Simulation summary

compound, symmetry, system, expt., functional, remark, result
CaDy14ZrSe6S18, "C2, #5", "gap: G0W0, wavelength: 589, thickness: 500", -, G0W0 from r²SCAN, 4f levels left out, calculated G₀W₀ quasiparticle gap to which the spectrum is aligned 1.72 eV; quasi-particle gap from single-shot GW 1.72 eV
HgSO4, "Cmcm, #63", -, "HgSO4 (Pmn21): band gap 4.13 eV (298 K, UV-Vis-NIR transmittance)", G0W0 from r²SCAN, -, calculated G₀W₀ quasiparticle gap to which the spectrum is aligned 3.97 eV; quasi-particle gap from single-shot GW 3.97 eV
Mg13ZnSe14, "P3m1, #156", "gap: G0W0, wavelength: 589, thickness: 500", -, G0W0 from r²SCAN, -, calculated G₀W₀ quasiparticle gap to which the spectrum is aligned 1.81 eV; quasi-particle gap from single-shot GW 1.81 eV
Mg6WO8, "Cmmm, #65", -, -, G0W0 from r²SCAN, -, calculated G₀W₀ quasiparticle gap to which the spectrum is aligned 2.48 eV; quasi-particle gap from single-shot GW 2.48 eV
MgPdO3, "R-3, #148", "gap: G0W0, wavelength: 193, thickness: 500", -, G0W0 from r²SCAN, -, calculated G₀W₀ quasiparticle gap to which the spectrum is aligned 3.25 eV
LiLuMg12Se13S, "P3m1, #156", "gap: G0W0, wavelength: 589, thickness: 500", -, G0W0 from r²SCAN, -, calculated G₀W₀ quasiparticle gap to which the spectrum is aligned 1.59 eV; quasi-particle gap from single-shot GW 1.59 eV